In the lab, CuInS2 (I-42d) at ambient pressure shows a band gap of 1.5 eV (optical absorption and thermoreflectance). Within PBEsol0, chalcopyrite CuInS2 (I-42d) (at 1.5 GPa) is found to have a theoretical electronic band gap of 1.83 eV.
Within HSE06@PBE, double perovskite Ba2MgWO6 (Fm-3m) is found to have a theoretical electronic band gap of 4.70 eV.
As measured, AgHgPS4 (Pc) has a band gap of 2.63 eV (optical band gap). AgHgPS4 (#7) was studied in r²SCAN, where its theoretical electronic band gap equals 1.85 eV.
Experimentally, PbO2 (β, P42/mnm) has an optical gap of 1.7 eV. Within DSH+SOC, plumbic oxide (#87) is found to have a theoretical electronic band gap of 2.27 eV.
Within AM05, antiperovskite Mn4N (Pm-3m) (at 6 GPa) is found to have a theoretical electronic band gap of 0.00 eV.
Within PBEsol+D3, ZnHg5Se4Te2 (#156) is found to have a theoretical electronic band gap of 0.00 eV.
ordered Mg0.6Zn0.4O (#166) was studied in r²SCAN, where its theoretical electronic band gap equals 3.66 eV.
CdAgBi (P63mc) was studied in PBEsol+SOC, where its theoretical electronic band gap equals 0.00 eV.
Within HSE, ZrVSn (I4/mmm) is found to have a theoretical electronic band gap of 0.00 eV.
In the lab, SbTaO4 (Pna21) shows a band gap of 3.7 eV (powder, diffuse reflectance). Within HSE, SbTaO4 (#88) is found to have a theoretical electronic band gap of 3.48 eV.
Mg4LaY (F-43m) (-1.5% biaxial strain in the (110) plane) was studied in MS-PBEl, where its theoretical electronic band gap equals 0.00 eV.
BaAu3Ga (#107) (keeping the BaAu3Si lattice) was studied in r²SCAN, where its theoretical electronic band gap equals 0.00 eV.
Within r²SCAN, Li2YBiTe4 (#10) is found to have a theoretical electronic band gap of 1.62 eV.
Within HISS, CaYIr4 (F-43m) is found to have a theoretical electronic band gap of 0.00 eV.
ZnSn4SeTe4 (I4mm) was studied in LDA, where its theoretical electronic band gap equals 0.00 eV.
Within HSE06+D3(BJ), ZrSnS4 (#10) is found to have a theoretical electronic band gap of 0.59 eV.
As measured, GaAs0.6Sb0.4 (alloy, F-43m) has a band gap of 0.95 eV (298 K, E0 transition; flash-evaporated films and bulk samples, optical measurement). ordered GaAs0.6Sb0.4 (#160) was studied in HISS, where its theoretical electronic band gap equals 0.62 eV.
9R-barium ruthenium trioxide (#166) (+5.4% [1-100]/[11-20] shear strain) was studied in LDA, where its theoretical electronic band gap equals 0.00 eV.
ordered Ba2SiSe1.5S2.5 (#1) was studied in HSE, where its theoretical electronic band gap equals 3.53 eV.
Y2AsTe (R-3m) was studied in r²SCAN, where its theoretical electronic band gap equals 0.00 eV.
CrAu3 (#221) was studied in HSE (remark: not the ground state), where its theoretical electronic band gap equals 0.00 eV.
Experimentally, unstrained TiRu (B2, Pm-3m) has a band gap of 0 eV (a metal, no gap). Within HSE, B2 TiRu (under uniaxial strain of -1.5% in the [111] direction) is found to have a theoretical electronic band gap of 0.00 eV.
ordered Mg0.4Hg0.2Zn0.4Se (#119) (under 1.5 GPa pressure) was studied in HISS+SOC, where its theoretical electronic band gap equals 2.24 eV.
Within TPSS, post-perovskite CaPtO3 is found to have a theoretical electronic band gap of 1.36 eV.